DFT results

NaCuZrSe3 in Pnma
functional: r²SCAN
volume: 22.5 Å³ per atom

BLaNNi in P4/nmm
functional: r2SCAN+rVV10
volume: 12.9 Å³ per atom
measured: volume = 13.29 Å³/atom (diffraction)

Hg$_2$InLi in P4/mmm
functional: r2SCAN+rVV10
volume: 20.9 Å³ per atom

CaRe$_2$Si$_2$ in I4/mmm
functional: PBEsol
volume: 17.0 Å³ per atom

B$_4$C$_4$CaTh in P4/m
functional: PBEsol
volume: 10.7 Å³ per atom

As$_2$HgNa$_2$Sr in Pmc2$_1$
functional: r²SCAN
volume: 25.1 Å³ per atom

LaPS$_4$ in Pnna
functional: r2SCAN+rVV10
volume: 22.9 Å³ per atom

RbNd2CuS4 in Cmcm
functional: r²SCAN
volume: 25.3 Å³ per atom
measured: volume = 24.82 Å³/atom (diffraction)